DFT results

We ran r2SCAN on tetragonal Ba2AlO3Cl [P4/nmm, No. 129] and found that its density is 5.294 g/cm³, its mean distance to the nearest neighbour is 2.304 Å, its lattice constant a is 3.936 Å, its lattice constant c is 15.60 Å and its mean distance from the Al site to its 5 nearest neighbours is 1.957 Å. We ran r2SCAN on orthorhombic Hg2Pb2SSeTe2 [Cmm2, No. 35] and found that its density is 6.723 g/cm³, its mean distance to the nearest neighbour is 2.746 Å, its lattice constant a is 8.957 Å, its lattice constant b is 9.861 Å, its lattice constant c is 6.610 Å and its mean distance from the Pb site to its 4 nearest neighbours is 3.014 Å. When cubic antiperovskite Sr3NSb ((001)-plane biaxial strain: -2%) is calculated with r2SCAN, the density is 4.878 g/cm³, the mean distance to the nearest neighbour is 2.771 Å, the shortest distance from Sb to its first shell of neighbours is 3.600 Å, the longest distance from Sb to its first shell of neighbours is 3.651 Å and the strain normal to the (001) plane is 0.795 %. When tetragonal TaWV2Ge2 [P4mm, No. 99] is calculated with r2SCAN, the density is 11.44 g/cm³, the mean distance to the nearest neighbour is 2.564 Å, the mean distance from Ta to its 5 nearest neighbours is 2.623 Å and the mean distance from W to its 5 nearest neighbours is 2.623 Å. When Cd5HgSe3Te3 [P3m1] is calculated with r2SCAN, the density is 5.966 g/cm³, the mean distance to the nearest neighbour is 2.709 Å, the lattice constant a is 4.490 Å, the lattice constant c is 22.04 Å and the mean distance from the Hg site to its 4 nearest neighbours is 2.772 Å. We ran r2SCAN on RuZn3 [Pmmm] and found that its density is 9.003 g/cm³, its mean distance to the nearest neighbour is 2.607 Å, its lattice constant a is 2.652 Å, its lattice constant b is 3.887 Å, its lattice constant c is 5.319 Å and its mean distance from the Zn site to its 12 nearest neighbours is 2.692 Å. We ran r2SCAN on hexagonal TiWPt6 [P-6m2, No. 187] and found that its density is 19.18 g/cm³, its mean distance to the nearest neighbour is 2.727 Å, its lattice constant a is 5.525 Å, its lattice constant c is 4.593 Å and its mean distance from the Ti site to its 12 nearest neighbours is 2.775 Å. When triclinic LiAgMgSiSe3Te [P1, No. 1] is calculated with HSE06, the density is 4.273 g/cm³, the mean distance to the nearest neighbour is 2.430 Å, the lattice constant a is 5.841 Å, the lattice constant b is 5.863 Å, the lattice constant c is 7.267 Å and the mean distance from the Mg site to its 4 nearest neighbours is 2.671 Å. Measurements on YTiGe (P4/nmm) find a = 4.034, c = 7.6 Å (powder X-ray diffraction). When tetragonal YTiGe [P4/nmm, No. 129] is calculated with r2SCAN, the density is 5.519 g/cm³, the mean distance to the nearest neighbour is 2.824 Å, the lattice constant a is 4.058 Å, the lattice constant c is 7.654 Å and the mean distance from the Ti site to its 8 nearest neighbours is 2.810 Å. We ran HSE06 on monoclinic Cd2HfO4 [C2/m, No. 12] and found that its density is 7.859 g/cm³, its mean distance to the nearest neighbour is 2.095 Å, its lattice constant b is 3.309 Å, its lattice constant c is 5.696 Å, its β of the conventional cell is 113.1 ° and its mean distance from the Hf site to its 6 nearest neighbours is 2.107 Å. When monoclinic Cd6TeS4Se [Cm, No. 8] is calculated with HSE06, the density is 5.077 g/cm³, the mean distance to the nearest neighbour is 2.583 Å, the lattice constant a is 7.398 Å, the lattice constant b is 12.83 Å, the lattice constant c is 6.957 Å and the β of the conventional cell is 90.00 °. When V3MoW [Cmcm] is calculated with r2SCAN, the density is 10.15 g/cm³, the mean distance to the nearest neighbour is 2.628 Å, the lattice constant a is 4.335 Å, the lattice constant b is 15.13 Å, the lattice constant c is 4.314 Å and the mean distance from W to its 8 nearest neighbours is 2.640 Å.